Calculated properties

formula  symmetry  system  theory  result  experimental value
Ag2BaGeS4  I-42m  -  GGA-PBE  average electron effective mass 0.20 m_e  -
Ag2Na  Fd-3m  -  GGA-PBE  unit-cell edge length a 8.018 angstrom; crystal density 6.154 g/cm³; average nearest-neighbor distance 2.998 angstrom  a = 7.95 Å (quoted from Feschotte and Spitz)
LaBi3  Pm-3m  -  PBE+D3  bulk elastic modulus 55 GPa  -
type-VIII clathrate silicon  -  +1.2% uniaxial strain along [001]  Stillinger-Weber (force field)  strain-induced change in total energy 1.067 meV/atom; axial stress under uniaxial loading (tensile positive) 1.274 GPa  -
Sn3PbO4  R3m  at 1 GPa  DFT-LDA  computed band gap E_g 0.85 eV  -
TiPBr  P3m1  -0.5% biaxial strain in the (0001) plane  PBE+D3(BJ)  computed band gap E_g 1.05 eV  -
κ-FeMo4Hf9  -  -  GGA-PBE  V/N 19.6 Å³/atom  -
wurtzite ZnTe  P63mc  -1% uniaxial strain along [0001]  GGA-PBE  strain-induced change in total energy 0.623 meV/atom; axial stress under uniaxial loading (tensile positive) -0.675 GPa  -
ordered Na0.75Li0.25S  P-6m2  -  GGA-PBEsol  lowest zone-centre optic mode frequency (negative when imaginary) -54.18 1/cm  -
Ga6P4SbAs  Pm  -  DFT-LDA  computed band gap E_g 0.34 eV  -
Li3Au5  P3m1  -  PET-OMat-S (machine-learned potential)  ΔE_f -0.23 eV/atom  -
ordered Hf0.5Zr0.5Si  Cmmm  -  PET-OMAD-S (machine-learned potential)  V/N 17.3 Å³/atom  -